DFT results

[PBE+D3(BJ)] niobium diselenide (P6_3/mmc), 2D slab, 4-layer stack: cleavage energy Ecl = 0.67 J m-2
[DFT (PBE)] (311)-oriented fcc nickel surface, 8.3 Å thick film: DOS within ~0.2 eV of EF = 1.559 states/eV per atom, spin polarization ratio near the Fermi energy = -78.23 %, largest on-site spin moment = 0.748 μB
[revTPSS] (10-10)-oriented hexagonal cesium cadmium bromide surface, 6.6 Å thick film: theoretical band gap = 3.55 eV; vs expt.: bulk CsCdBr3 (P63/mmc): optical gap 4.1 eV (experimental value quoted from earlier work)
[PET-OMat-S+D3(BJ) (machine-learned potential)] AlGaAs2 (P1), neutral Ga vacancy (site 2 of 2), 36 atoms per supercell, pure elements as reference: energy of formation = 3.42 eV
[DFT (PBEsol)] GaAl4As5 (I-4), (100) surface, 13.5 Å film: theoretical band gap = 0.56 eV
[PBE+D3(BJ)] Zn6Se3TeS2 (P2): theoretical band gap = 0.55 eV
[DFT (PBE)] (10-10)-oriented Zn3SnMg2S3Se3 surface (P31m), 12.1 Å thick film: electron affinity χ = 3.48 eV
[DFT (PBE)] Co (Fm-3m), Sn substituting for Co, 1 in 27: lattice constant a = 3.550 Å, average bond length at the dopant site (12 nearest neighbors) = 2.601 Å, atomic volume change ΔΩ/Ω0 = 2.752 %
[DFT (PBEsol)] trititanium pentoxide, (001) surface slab, thickness ≈ 10 Å: vacuum work function = 3.18 eV
[DFT (PBEsol)] (11-20)-oriented PbSrF4 surface (R-3m), 4.1 Å thick film: surface energy σ = 0.34 J m-2
[rVV10] 3R-niobium disulfide: theoretical band gap = 0.00 eV; vs expt.: NbS2 (phase not stated): band gap 0 eV (a metal, no gap)
[DFT (PBE)] (11-20)-oriented AlNbTiC surface (P6_3mc), 6.2 Å thick film: surface energy σ = 2.52 J m-2